Calculated properties

With PET-OMAD-S (machine-learned potential), we obtain for YSc3Al3N7 [R3m, No. 160] a minimum optical phonon frequency ω_min at the Γ point (imaginary modes negative) of 81.46 cm^-1. With SevenNet-l3i5 (machine-learned potential), we obtain for CeHf3Si4 [Pm] (-0.5% uniaxial strain along [100]) an average volume per atom of 18 Å^3/atom. Calculations on GaY2N3 [P3m1, No. 156] with PBE0@PBE yield a calculated E_gap of 2.1 eV. With r²SCAN, we obtain for a free-standing 2D crystal of Zr2S3Se a calculated minimum direct band gap of 1.380 eV. Calculations on LiAg2Ga [Fm-3m, No. 225] (lattice fixed to that of LiAg2Al) with PET-MAD-S 1.6 (machine-learned potential) (remark: without LO-TO splitting) yield a highest-frequency Γ mode without LO–TO splitting of 344 cm^-1. Calculations on copper indium sulfide [P6_3/mmc, No. 194] with GGA-PBE yield a calculated minimum direct band gap of 0.982 eV. Measurements on CuInS2 (chalcopyrite, I-42d) find a band gap of 1.53 eV (single crystal, 300 K, spectroscopic ellipsometry). Calculations on Co6TiSiGe5 [P6mm, No. 183] (uniaxially strained by +1.5% along [0001], zero transverse strain) with GGA-PBEsol yield a net spin moment of 0.0 μ_B/atom. Calculations on indium oxide [Pbcn, No. 60] with GGA-PBE yield a volumetric mass density of 7.187 g/cm³, a mean NN distance of 2.169 Å, a unit-cell parameter a of 8.081 Å, a b of 5.589 Å, a lattice constant c of 5.681 Å and a minimum pair distance r_min around In sites of 2.163 Å. Experiment gives In2O3 (Pbcn) a = 7.929, b = 5.482, c = 5.59 Å (powder, on the paper's own axes). Experiment gives In2O3 (bcc, Ia-3) a density of 7.18 g/cm³.